Calculations on MgRh6P4 [P-6m2] with r²SCAN yield a volume per atom of 13.7 Å3/atom. As measured, it has a volume of 13.69 Å³/atom (diffraction).

With r2SCAN+rVV10, we obtain for LaAgTe2 [P-42_1m] a volume per atom of 33.1 Å3/atom.

With r2SCAN+rVV10, we obtain for Cs2Nb2O5S [P-1] a volume per atom of 20.9 Å3/atom.

Calculations on CaLu2O4 [Fd-3m] with GGA-PBEsol yield a volume per atom of 14.7 Å3/atom. As measured, CaLu2O4 (Pnma) has a volume of 13.29 Å³/atom (diffraction).